DFT results

## IrNi2GaB (P4/mmm)
PET-OMat-S (machine-learned potential) results
E_f: -0.20 eV per atom

## ZrTiSe4 (C2/m)
r2SCAN+rVV10 results
E_f: -1.42 eV per atom

## TlMgScI₂Br₄ (C2, No. 5)
HSE06 hybrid DFT results
theoretical energy band gap: 3.87 eV

## YRe₂Ga₂C (P4/mmm, No. 123)
vdW-DF-cx results
electronic DOS in a window of about ±0.2 eV centered on the Fermi energy: 0.446 states/eV per atom

## SrCa3O4 (Pm-3m)
vdW-DF-C09 results
E_f: -3.24 eV per atom

## Cs₂MgPbS₄ (I4̄2m, No. 121)
r2SCAN+rVV10 results
remark: doubtful
electron band mass: 0.61 m_0

## Ba₂Ca₂SiGeTe₈ (Pm, No. 6)
HSE06 hybrid DFT results
V/N: 35.6 Å3/atom

## La₃CuSnSe₇ (P6₃, No. 173), -1.5% [112̄0] uniaxial strain
r2SCAN+rVV10 results
strain energy per atom: 1.314 meV per atom
σ_uniaxial (tensile > 0): -1.028 GPa

## NbVRh₂Pt₂Zn₂ (C222, No. 21)
r2SCAN meta-GGA results
lattice parameter along the a axis: 5.596 Å
lattice parameter b: 7.347 Å
unit-cell parameter c: 5.602 Å
density ρ: 12.55 g/cm^3
⟨dNN⟩: 2.692 Å

## Cs₂NiF₅ (P4/mmm, No. 123), -3.6% [001] uniaxial strain
r2SCAN meta-GGA results
V/N: 20.7 Å3/atom

## ordered Si₀.₅Ge₀.₂₅Sn₀.₂₅ (Pmm2, No. 25)
HISS results
V/N: 23.6 Å3/atom

## In₃AsSb₂ (P6₃mc, No. 186)
DFT (PBEsol) results
remark: metallic, and in good metals electrons carry most of the heat; the lattice part leaves out scattering by electrons, so may be too high
lowest optical phonon frequency at Γ (imaginary shown as negative): 22.63 cm⁻¹
κl,avg (300 K): 7.648 W m⁻¹ K⁻¹
lattice thermal conductivity perpendicular to the c axis at room temperature: 8.061 W m⁻¹ K⁻¹
κL along the c axis at room temperature: 6.822 W m⁻¹ K⁻¹
isotropic average of the lattice thermal conductivity tensor at room temperature in the absence of isotopic disorder: 7.671 W m⁻¹ K⁻¹

## RbNaPtF6 (P312)
SevenNet-0 (machine-learned potential) results
remark: without LO-TO splitting
highest Γ-point phonon frequency: 557 cm⁻¹

## Mg₂SiO₄ (P3̄m1, No. 164), (0001) in-plane biaxial strain of +1%
DFT (PBEsol) results
remark: without LO-TO splitting
highest Γ-point phonon frequency: 959 cm⁻¹
measured: unstrained Mg2SiO4 (Fd-3m): highest zone-centre phonon 834 cm⁻¹ (Raman)

## Pt₅Cd (Cmmm, No. 65)
r2SCAN meta-GGA results
electronic DOS in a window of about ±0.2 eV centered on the Fermi energy: 0.881 states/eV per atom

## Ag₂Hg₂P₂Se₃S₅ (P1, No. 1)
PET-OMAD-S+D3(BJ) (machine-learned potential) results
E_f: -0.23 eV per atom